With DFT (r2SCAN), we obtain for the Mg-Cd-Cu-Sn compound MgCdCu3Sn (space group P63mc, #186) a volume of 16.2 Å³/atom.
With DFT (r2SCAN), we obtain for the Hf-Pd-Cu compound HfPd2Cu (space group P4/mmm, #123) a volume of 15.4 Å³/atom.
With PET-OMat-S (machine-learned potential), we obtain for La2SiO5 (space group C2/c) (-1.5% biaxial strain in the (001) plane) a volume of 16.4 Å³/atom.
With DFT-PBEsol, we obtain for SrHgAs (strontium mercury arsenide) (space group P-6m2, #187) a volume of 26.6 Å³/atom.
When unstrained C31H27NO (P1) is measured, the volume is 9.54 Å³/atom (293 K, diffraction). With rVV10, we obtain for C31H27NO (space group P1, #1) (biaxially strained by -1.2% in the (100) plane) a volume of 9.1 Å³/atom.
In the lab, InN (P63mc) at ambient pressure shows a volume of 15.39 Å³/atom (diffraction). Calculations on zinc-blende indium(III) nitride (at a pressure of 15 GPa) with B3LYP yield a volume of 14.6 Å³/atom.
Calculations on Be2Hg6S5Se3 (space group P3m1) with PET-OMat-S+D3(BJ) (machine-learned potential) yield a volume of 23.9 Å³/atom.
As measured, unstrained MnSi (P213) has a volume of 11.82 Å³/atom (diffraction). Calculations on B20 manganese silicide (biaxially strained by +0.5% in the (110) plane) with DFT-PBEsol yield a volume of 11.3 Å³/atom.
With DFT-PBEsol, we obtain for InB3NP3 (space group Pm) (at 3 GPa) a volume of 12.7 Å³/atom.
With DFT (r2SCAN), we obtain for the Sr-Au-Ag compound Sr2Au3Ag4 (space group Fmmm, #69) (-1.5% uniaxial deformation along [001]) a volume of 21.6 Å³/atom.
In experiments on C4H9NO3 (P212121), the volume is 8.38 Å³/atom (100 K, diffraction). With rVV10, we obtain for C4H9NO3 (space group P212121, #19) a volume of 7.8 Å³/atom.
With DFT-PBEsol, we obtain for Mg2Hg3SeSTe3 (space group C2221, #20) a volume of 31.0 Å³/atom.
With DFT-PBEsol, we obtain for In4Al3Sb2As5 (space group R3m, #160) a volume of 27.7 Å³/atom.
Calculations on the Fe-Ni-Al compound FeNiAl2 (space group P4/mmm, #123) with hybrid DFT (HSE06) yield a volume of 11.5 Å³/atom.
With DFT-PBEsol, we obtain for TiTa2Si2 (titanium tantalum silicide) (space group P4/mbm, #127) a volume of 15.2 Å³/atom.
Calculations on SiGe3N4O2 (space group P1) (+4.5% biaxial strain in the (001) plane) with hybrid DFT (HSE06) yield a volume of 14.1 Å³/atom.